{"compound": "C40 TaSi2", "space_group": "P6222", "method": "anisotropic Eliashberg theory in r²SCAN", "r2SCAN superconducting critical temperature from the anisotropic Eliashberg equations [K]": 0.3, "measured": "superconducting temperature 0.35 K (on a single crystal)"}
{"compound": "CaFe2O4-type strontium indium oxide", "method": "r²SCANh", "high-frequency dielectric constant": 3.98, "lowest zone-centre optical mode frequency [cm-1]": 72, "max. Gamma-point phonon frequency (incl. LO/TO splitting) [cm-1]": 621}
{"compound": "LaAuO₂", "space_group": "R3̄m, rhombohedral", "method": "HSE06", "calculated band gap [eV]": 3.7}
{"compound": "Cd₆FeO₈", "space_group": "I4/mmm, tetragonal", "method": "r2SCAN", "bulk modulus B_0 [GPa]": 134}
{"compound": "Sr₂SiS₄", "space_group": "P2₁, monoclinic", "method": "r²SCANh", "formation enthalpy [eV atom⁻¹]": -1.8}
{"compound": "ScTa4C5", "space_group": "I4/m", "method": "r2SCAN", "net magnetic moment μ [μB/atom]": 0.0}
{"compound": "Ag₂CuSbS₄", "space_group": "I4̄, tetragonal", "system": "temperature: 300", "method": "Boltzmann equation in the hybrid HSE06", "mean phonon thermal conductivity at room temperature from Boltzmann transport with the HSE06 hybrid functional [W/m·K]": 0.86, "smallest principal value of the HSE06 BTE lattice thermal conductivity tensor at room temperature [W/m·K]": 0.81, "ratio of κ_L along the most conductive direction to that along the least conductive at room temperature (Boltzmann transport, HSE06)": 1.10, "mean ratio of phonon linewidth to phonon frequency at room temperature from the Boltzmann equation with HSE06 force constants [%]": 5.40, "off-diagonal fraction κ_OD/κ_L at room temperature from phonon Boltzmann transport at the HSE06 level [%]": 14.00}
{"compound": "CuGaSnSe₄ (001)", "space_group": "I4̄, tetragonal", "method": "r2SCAN", "E_surf [J m-2]": 0.5}
{"compound": "Ga₂SiTe", "space_group": "I4̄2d, tetragonal", "method": "r²SCAN+rVV10 with independent particles and HSE06's gap, at long wavelengths", "long-wavelength birefringence in the independent-particle approximation": 0.033, "independent-particle refractive index in the long-wavelength limit": 3.38}
{"compound": "Sc₃Co₂Ge₃", "space_group": "Cmcm, orthorhombic", "method": "r2SCAN", "formation enthalpy [eV atom⁻¹]": -0.7}
{"compound": "NaInNb(PO₄)₃", "space_group": "R3̄, rhombohedral", "method": "r2SCAN", "net magnetic moment μ [μB/atom]": 0.0}
{"compound": "Ti4Al2CO", "space_group": "Pmma", "method": "r2SCAN", "net magnetic moment μ [μB/atom]": 0.0}
{"compound": "Ba2GeTe2S2", "space_group": "P21/m", "method": "r²SCAN+rVV10", "bulk modulus B_0 [GPa]": 32}
{"compound": "Ti6N5", "space_group": "C2/m", "method": "r2SCAN", "G [GPa]": 161, "elastic modulus (E) [GPa]": 397}
{"compound": "CaCu3Mn2Ru2O12", "space_group": "Pn-3", "method": "r2SCAN", "bulk modulus B_0 [GPa]": 212}
{"compound": "LiLa(CO₃)₂", "space_group": "C2/c, monoclinic", "method": "r²SCAN+rVV10", "D_calc [g cm⁻³]": 3.95, "energy relative to competing phases [meV per atom]": -37, "cohesive energy E_c [eV atom⁻¹]": 6.22}